CuScS2 in R-3m, temperature: 300 / PET-MAD, anharmonic (SCPH), at 300 K, on a structure that the potential relaxed and DFT didn't / volume at 300 K from SCPH with a machine-learned potential 21.89 A^3/atom; vs experimental value: CuScS2 (P3m1): volume = 18.40 Å³/atom (diffraction)